Calculations on Ni-site Mo (Mo$_{\mathrm{Ni}}$) in L12 MnNi$_{3}$ (with 16.7% molybdenum) with DFT-r2SCAN (remark: doubtful) yield a net spin magnetisation per cell of 7.426 μB and a maximum site-projected spin moment of 3.320 μB.
With DFT-r2SCAN, we obtain for orthorhombic Mn$_{6}$Co$_{5}$Ni (Immm) a V/N of 12 Å3/atom.
With PBEsol+D3, we obtain for SrCaAuZn (Amm2) a calculated energy band gap of 0.0 eV.
Calculations on Ca-site Mg (Mg$_{\mathrm{Ca}}$) in rhombohedral CaScS$_{2}$ (R$\bar{3}$m) (1/7 substitution) with MGGAC yield a DOS within ~0.4 eV of E$_{F}$ of 0.411 states/eV per atom.
With LDA+U, we obtain for the (010) surface of MnZnF4 (P21/c) (4.8 Å film) (remark: not the ground state) an E$_{vac}$ − E$_{CBM}$ of 4.6 eV.
Calculations on Ni-site Fe (Fe$_{\mathrm{Ni}}$) in orthorhombic Ta$_{2}$Rh$_{5}$Ni (Pbam) (1/4 substitution) with DFT-r2SCAN (remark: doubtful) yield a net spin magnetisation per cell of 2.176 μB.
With DFT-PBEsol, we obtain for orthorhombic InAl$_{2}$AsSb$_{2}$ (Imm2) a hole conductivity effective mass (directional harmonic mean) of 0.130 mₑ, an arithmetic mean of the Voigt and Reuss shear moduli of 28.77 GPa, a Hill Young's modulus E$_{H}$ of 73.57 GPa, a VRH Poisson's ratio of 0.279 and an empirically predicted hardness H$_{V}$ of 4.344 GPa.
With HISS, we obtain for triclinic Rh$_{2}$Pd$_{13}$(100) surface (P$\bar{1}$) (9.0 Å thick layer) a calculated energy band gap of 0.0 eV.
Calculations on a neutral Cd-on-Mg antisite (next to 1 S and 3 Te) in Mg2Cd3S4Te (R3m) (40-atom cell, from the pure elements) with DFT-HSE06 yield a defect formation energy of 1.1 eV.
Calculations on N-site B (B$_{\mathrm{N}}$) in orthorhombic Nb$_{2}$CN (Cmc2$_{1}$) (1/8 substitution) with DFT-PBEsol yield an energy of substitution of 3.7 eV.
Calculations on the (010) surface of Sr2GaSbP (P21/m) (6.6 Å film) with r²SCAN+SOC (remark: doubtful: it includes the strain energy of another functional's geometry) yield a surface energy of 0.6 J m-2.
With DFT-r2SCAN, we obtain for K2Li2RhO4 (C2/m) a unit-cell edge length a of 11.65 Å, a unit-cell parameter b of 3.233 Å and a c lattice constant of 5.963 Å.
Calculations on orthorhombic CsAlH$_{2}$ (Cmcm) with PET-OMat-S+D3(BJ) (machine-learned potential) yield an E$_{f}$ of -0.2 eV atom⁻¹.
With optB86b-vdW, we obtain for orthorhombic VSnS$_{4}$ (Pmn2$_{1}$) a net magnetic moment μ of 0.1 μB per atom.
Calculations on cubic TiMnCoSn (F$\bar{4}$3m) with DFT-r2SCAN yield a unit-cell edge length a of 6.023 Å.
Calculations on the (110) surface of Mn4Fe2PtNi3 (P4mm) (6.0 Å film) with HISS yield a DOS within ~0.2 eV of E$_{F}$ of 0.235 states/eV per atom, a near-E$_{F}$ spin polarization of -18.87 % and a maximum site-projected spin moment of 4.249 μB.
With EAM (force field), we obtain for orthorhombic Ag$_{2}$Cu$_{7}$Al$_{3}$ (Imm2) (remark: without LO-TO splitting) a highest-frequency Γ mode without LO–TO splitting of 280 cm-1.
Calculations on monoclinic Ba$_{3}$NF$_{3}$(010) surface (P2$_{1}$/m) (6.0 Å thick layer) with DFT-r2SCAN yield an E$_{vac}$ − E$_{CBM}$ of 1.7 eV.
With DFT-PBEsol, we obtain for the (110) surface of ZrPbO4 (I41/a) (3.7 Å film) a calculated direct band gap of 0.881 eV.
With DFT-HSE06, we obtain for cubic RhNi$_{3}$(111) surface (Pm$\bar{3}$m) (6.2 Å thick layer) (remark: doubtful: it includes the strain energy of another functional's geometry) a surface energy of 1.2 J m-2.
Calculations on S-site N (N$_{\mathrm{S}}$) (2-fold site) in monoclinic In$_{5}$As$_{3}$S$_{3}$ (Pm) (1/9 substitution) with DFT-r2SCAN yield a unit-cell edge length a of 4.187 Å, a unit-cell parameter b of 12.46 Å, a c lattice constant of 6.002 Å, a ⟨d⟩ from the doped site to its 2 NNs of 2.084 Å and a per-atom volume change ΔV/V$_{0}$ of -0.588 %.
With PET-OMat-S (machine-learned potential), we obtain for Pb3SnSSe3 (Cm) an E$_{f}$ of -0.5 eV atom⁻¹.
With vdW-DF2, we obtain for Al-site Ni (Ni$_{\mathrm{Al}}$) in rhombohedral perovskite LAO (with 12.5% nickel) a net spin magnetisation per cell of 0.999 μB and a maximum site-projected spin moment of 0.782 μB.
Calculations on Ti-site Sc (Sc$_{\mathrm{Ti}}$) (10-fold site) in orthorhombic Ti$_{3}$Co$_{5}$ (Cmmm) (1/12 substitution) with DFT-PBEsol yield an energy of substitution of 0.6 eV.
Calculations on orthorhombic VIrRh$_{4}$ (Cmmm) with DFT-PBEsol yield a θ$_{D}$ from the mean sound velocity of 503.3 K.
With HSE06+D3(BJ), we obtain for a two-dimensional (2D) nanosheet of orthorhombic WMoS$_{4}$ (Cmm2) (4-layer slab) an ionization potential of 5.7 eV.
Calculations on a film, in (110) orientation, of Rh$_{5}$CoAl$_{4}$ (thickness ≈ 8 Å) with DFT-r2SCAN yield a net magnetic moment μ of 0.3 μB per atom.
With DFT-HSE06, we obtain for monoclinic Ti$_{5}$Nb$_{3}$C$_{2}$N$_{6}$ (Pm) a DOS within ~0.4 eV of E$_{F}$ of 0.307 states/eV per atom.
With PET-MAD-S 1.6 (machine-learned potential), we obtain for Zr-site Sc (Sc$_{\mathrm{Zr}}$) in tetragonal Zr$_{4}$RhCo (I422) (1/16 substitution) an energy of substitution of -0.1 eV.
With SCAN+rVV10, we obtain for Al-site Ni (Ni$_{\mathrm{Al}}$) (site 1 of 2) in D022 niobium trialuminide (I4/mmm) (1/27 substitution) (remark: doubtful: it includes the strain energy of another functional's geometry) an energy of substitution of 1.2 eV.
Calculations on Ca-site Lu (Lu$_{\mathrm{Ca}}$) in monoclinic calcium tungsten oxide (C2/c) (1/4 substitution) with HISS yield a calculated width of the largest electronic gap close to E$_{F}$ of 3.585 eV, a calculated energy gap between occupied and unoccupied states of 1.897 eV and a net spin magnetisation per cell of 1 μB.
Calculations on Zn substituting for Si in Bi4Si3O12 (I-43d) (1 in 6) with DD-r²SCANH yield a calculated width of the largest electronic gap close to E$_{F}$ of 4.669 eV, a calculated energy gap between occupied and unoccupied states of 0.977 eV, a net spin magnetisation per cell of 2 μB and a maximum site-projected spin moment of 0.158 μB. Measurements on undoped Bi4Si3O12 (I-43d) find an optical gap of 4.35 eV (single crystal, transmission cut-off wavelength).